{"formula": "CeRh2B2C(1 0 0) slab", "sg": "I4/mmm, No. 139", "case": "film thickness 5.7 Å", "xc": "BEEF-vdW", "remark": "doubtful: it includes the strain energy of another functional's geometry", "surface energy [J/m2]": 2.01}
{"formula": "LaPtBi(11-20) slab", "sg": "P63mc, No. 186", "case": "film thickness 7.1 Å", "xc": "MACE-MPA-0 (machine-learned potential)", "surface energy [J/m2]": 0.81}
{"formula": "Ba2CaB2Se2S4", "sg": "P-1, No. 2", "xc": "HSE06", "calculated density [g/cm³]": 3.690, "average nearest-neighbor distance ⟨dNN⟩ [angstrom]": 2.189, "unit-cell edge length a [angstrom]": 6.704, "b-axis lattice constant [angstrom]": 6.716, "c lattice constant [angstrom]": 8.027, "mean nearest-neighbor distance dNN(S) [angstrom]": 1.802}
{"formula": "Ge2BiGaTe5", "sg": "R3m, No. 160", "case": "neutral vacancy on the Ge sublattice (site 2 of 2), supercell size: 36 atoms", "xc": "rVV10", "electronic DOS in a window of about ±0.4 eV centered on the Fermi energy [states/eV per atom]": 0.473}
{"formula": "TaAg2Pt2", "sg": "Cm, No. 8", "xc": "optB86b-vdW", "formation energy per atom [eV per atom]": -0.25}
{"formula": "Ga5N2As3", "sg": "C2, No. 5", "case": "neutral vacancy on the Ga sublattice (site 3 of 3), pure-element reservoirs, 30-atom supercell", "xc": "r2SCAN", "formation energy [eV]": 3.61}
{"formula": "Ca2Ir2GeSi", "sg": "P4mm", "xc": "OFR2", "electronic DOS in a window of about ±0.4 eV centered on the Fermi energy [states/eV per atom]": 0.473}
{"formula": "Cs2PbCrCl6", "sg": "I4/m", "case": "Ag substituting for Pb, 1 in 4", "xc": "PBEsol", "electronic DOS in a window of about ±0.4 eV centered on the Fermi energy [states/eV per atom]": 0.183, "DOS spin polarization near EF [%]": 100, "total spin moment per cell [μ_B]": 15, "max. atomic spin moment ms [μ_B]": 3.326}
{"formula": "GaPSe4", "sg": "P-42c, No. 112", "case": "Cl substituting for Se, 1 out of 32", "xc": "HSE06+D3", "unit-cell edge length a [angstrom]": 6.098, "c lattice constant [angstrom]": 9.323, "average nearest-neighbor distance at the 2-coordinate dopant site [angstrom]": 2.706, "volumetric strain based on volume per atom [%]": 1.101}
{"formula": "CrRuIrGa", "case": "film, in (110) orientation,, with a thickness of about 10 Å", "xc": "v2-sregTM", "remark": "not the ground state", "electronic DOS in a window of about ±0.2 eV centered on the Fermi energy [states/eV per atom]": 0.551, "DOS spin polarization near EF [%]": 21.89, "max. atomic spin moment ms [μ_B]": 2.372}
{"formula": "Ca2Pd4SnGe3", "sg": "P-4m2, No. 115", "case": "As substituting for Ge (4-fold site), 1 out of 12", "xc": "optB88-vdW", "electronic DOS in a window of about ±0.4 eV centered on the Fermi energy [states/eV per atom]": 0.496}
{"formula": "Sc5Al3N8", "sg": "P4mm", "case": "Si substituting for Al (site 2 of 2), 8.33% Si", "xc": "r2SCAN", "unit-cell edge length a [angstrom]": 4.432, "c lattice constant [angstrom]": 8.511, "average nearest-neighbor distance at the 6-coordinate dopant site [angstrom]": 2.113, "volumetric strain based on volume per atom [%]": 0.879}
{"formula": "TiNb2WAl12", "sg": "Cmm2, No. 35", "case": "neutral vacancy on the Nb sublattice (site 2 of 2), supercell size: 48 atoms", "xc": "r2SCAN", "electronic DOS in a window of about ±0.4 eV centered on the Fermi energy [states/eV per atom]": 0.222}
{"formula": "Cr2As", "sg": "P4/nmm", "xc": "LDA", "remark": "doubtful", "electronic DOS in a window of about ±0.2 eV centered on the Fermi energy [states/eV per atom]": 0.820, "DOS spin polarization near EF [%]": -35.15, "max. atomic spin moment ms [μ_B]": 1.158, "observed": "ordered moment = 0.4 μB (Cu2Sb type, for Cr, site M(I))"}
{"formula": "Hf4CuZn3(1 1 0) slab", "sg": "P4/mmm, No. 123", "case": "film thickness 6.8 Å", "xc": "r2SCAN", "surface energy [J/m2]": 1.89}
{"formula": "Rb3OI", "sg": "P63/mmc", "case": "neutral Rb vacancy, 30-atom cell", "xc": "DD-r2SCANH", "remark": "doubtful", "computed largest energy gap near the Fermi level [eV]": 2.505}
{"formula": "WB4", "sg": "P63/mmc, No. 194", "xc": "MS-PBEl", "electronic DOS in a window of about ±0.2 eV centered on the Fermi energy [states/eV per atom]": 0.099}
{"formula": "NiCuAl2", "sg": "Fm-3m, No. 225", "case": "Zn substituting for Cu, 1 out of 8", "xc": "r2SCAN", "electronic DOS in a window of about ±0.4 eV centered on the Fermi energy [states/eV per atom]": 0.218}
{"formula": "HoTiGe", "sg": "P4/nmm, No. 129", "xc": "SevenNet-0 (machine-learned potential)", "atomic volume [Å3/atom]": 20.9, "observed": "volume = 20.30 Å³/atom (diffraction)"}
{"formula": "ScHf2Si2", "sg": "P4/mbm", "xc": "MACE-MPA-0 (machine-learned potential)", "K0 [GPa]": 119}
{"formula": "CrCo4Ga3", "sg": "P4/mmm, No. 123", "xc": "r2SCAN", "remark": "doubtful: the cells may be in different spin or electronic states, so their differences needn't come from the stated change", "electronic DOS in a window of about ±0.4 eV centered on the Fermi energy [states/eV per atom]": 0.475, "DOS spin polarization near EF [%]": 44.34, "max. atomic spin moment ms [μ_B]": 1.794}
{"formula": "InP(0 0 1) slab", "sg": "P42/mnm, No. 136", "case": "film thickness 6.2 Å", "xc": "WC", "ionization potential [eV]": 5.03, "observed": "InP (phase not stated): ionisation energy = 5.69 eV (photothreshold)"}
{"formula": "BaSn2O3", "sg": "Imma, No. 74", "xc": "HSE06", "computed band gap Eg [eV]": 1.27}
{"formula": "Ru5CuAl6", "sg": "Immm, No. 71", "case": "neutral O interstitial, supercell size: 24 atoms", "xc": "AM05", "electronic DOS in a window of about ±0.4 eV centered on the Fermi energy [states/eV per atom]": 0.473}
{"formula": "CaMg3C6", "sg": "Pm, No. 6", "xc": "HSE06", "average bond length from Mg to its 5 closest atoms [angstrom]": 2.333, "average bond length from Ca to its 5 closest atoms [angstrom]": 2.473}
{"formula": "CaAu4Ag2(1 0 1) slab", "sg": "I4/mmm, No. 139", "case": "film thickness 8.5 Å", "xc": "LDA", "electronic DOS in a window of about ±0.2 eV centered on the Fermi energy [states/eV per atom]": 0.303}
{"formula": "SnSi10C", "sg": "Pm, No. 6", "case": "neutral vacancy on the C sublattice, supercell size: 48 atoms", "xc": "SOGGA11-X", "max. atomic spin moment ms [μ_B]": 0.008}
{"formula": "RuPt2Ni2Al5", "sg": "P4mm, No. 99", "xc": "HSE06", "computed band gap Eg [eV]": 0.00}
{"formula": "Ti2Ta2Ge3Si5", "sg": "C2", "xc": "r2SCAN", "electronic DOS in a window of about ±0.4 eV centered on the Fermi energy [states/eV per atom]": 0.297}
{"formula": "ZrSe3", "sg": "P21/m, No. 11", "case": "Ir substituting for Se (site 3 of 3), 1 out of 24", "xc": "r2SCAN-L", "remark": "doubtful: it includes the strain energy of another functional's geometry", "ΔE_sub [eV]": 3.62}
{"formula": "Ca3Nb3Ir6AlZn2", "sg": "F222", "xc": "r2SCAN", "average bond length from Zn to its 4 closest atoms [angstrom]": 2.591}
{"formula": "chalcopyrite AgGaSe2", "sg": "I-42d, No. 122", "xc": "SOGGA", "remark": "doubtful: the gap is so narrow that the bands may be inverted", "electron effective mass m* [m_0]": 0.05}